* AlTlSe2 [I4/mcm, no. 140]: PET-OMat-S (machine-learned potential) volume 27.5 Å^3/atom
* Li2CdGeSe4 [I-42m]: DFT-PBE B_0 33 GPa
* SrBVO5 [P3121]: PBE+U unit-cell edge length a 7.254 Å, c-axis lattice parameter 7.028 Å
* NbTi [R-3m, no. 166], at 2.5 GPa: DFT-PBE theoretical E_gap 0.00 eV
* Ti3ZrSe8 [P-4m2, no. 115], -1% biaxial strain in the (100) plane: rev-vdW-DF2 near-Fermi-level density of states (DOS, window half-width ≈ 0.4 eV) 0.438 states/eV per atom
* Sn3Cd2MgO6 [P3m1, no. 156]: DFT-r2SCAN (remark: doubtful: it includes the strain energy of another functional's geometry) formation energy per atom -1.25 eV/atom
* MoW3O12 [Amm2, no. 38], -2% uniaxial strain along [100]: DFT-PBEsol first-shell O bond distance (max.) 1.895 Å, mean ε_trans 0.753 %
* YTaO4 [P-4m2]: PET-OMAD-S (machine-learned potential) volume 11.2 Å^3/atom [experimental value: YTaO4 (P2/c): volume = 12.25 Å³/atom (diffraction)]
* LuCs3Br6 [Fm-3m, no. 225]: SevenNet-l3i5 (machine-learned potential) (remark: without LO-TO splitting) maximum zone-center phonon frequency (no LO-TO splitting) 167 cm⁻¹
* Ti2ScKO6 [I-42m, no. 121], at 3 GPa: DFT-PBEsol ΔV/V_0 -1.514 %
* CdHgS2 [P3m1, no. 156], on the lattice of HgZnS2: PET-OMat-S (machine-learned potential) Hill-averaged shear modulus G_H 9.19 GPa, E_VRH 26.65 GPa, C11 95.94 GPa, C12 80.63 GPa, C13 81.55 GPa, C33 124.7 GPa
* HfSTe, freestanding sheet, -0.5% biaxial strain in its plane: DFT-HSE06 (remark: doubtful: so small a gap may close between the k-points) theoretical E_gap 0.07 eV
* HfGe3O8 [C2/m]: PET-OMAD-S+D3(BJ) (machine-learned potential) volume 10.0 Å^3/atom
* Zn2SSe [P3m1, no. 156]: DFT-PBE C33 122.5 GPa, C44 24.42 GPa, ν_VRH 0.299, longitudinal wave speed c_L in a polycrystal 4.711 km s⁻¹, transverse wave speed c_T in a polycrystalline solid 2.521 km s⁻¹, Debye temperature Θ_D from the average sound velocity 299.1 K
* zirconium mononitride [P63/mmc, no. 194]: MS2 near-Fermi-level density of states (DOS, window half-width ≈ 0.2 eV) 0.268 states/eV per atom
* Al6P4SbAs [Cm, no. 8]: GFN1-xTB (tight binding) (remark: without LO-TO splitting) maximum zone-center phonon frequency (no LO-TO splitting) 418 cm⁻¹
* Nb2WCN2 [Pm]: SevenNet-l3i5 (machine-learned potential) formation energy per atom -0.49 eV/atom
* BiKTe2 [R-3m, no. 166], on the lattice of TlBiTe2: DFT-PBE B_0 31 GPa
* WMo2 [P-3m1], +3% uniaxial strain along [0001]: DFT-PBEsol unit-cell edge length a 4.400 Å, c-axis lattice parameter 2.800 Å, density ρ 13.29 g/cc, mean nearest-neighbour (NN) spacing 2.705 Å, minimum distance from W to its nearest neighbors 2.707 Å, first-shell W bond distance (max.) 2.800 Å
* Cr4Mn7MgO16 [C2, no. 5]: DFT-r2SCAN largest local magnetic moment (spin contribution) 4.460 μ_B
* NbMo [Cmmm], +3.6% shear strain between [010] and [001]: MACE-MPA-0 (machine-learned potential) energy relative to the unstrained structure 9.155 meV/atom, shear stress 4.802 GPa
* Hf2CaBaO6 [I-42m, no. 121]: DFT-PBE CBM effective mass 0.97 m₀
* alumotantite (aluminium tantalate): WC (remark: doubtful: it includes the strain energy of another functional's geometry) formation energy per atom -2.98 eV/atom
* willemite-II Si3N4 [I-43d], -0.5% biaxial strain in the (001) plane: PW91 energy relative to the unstrained structure 0.592 meV/atom, average of the two in-plane principal stresses (tension taken as positive) -1.839 GPa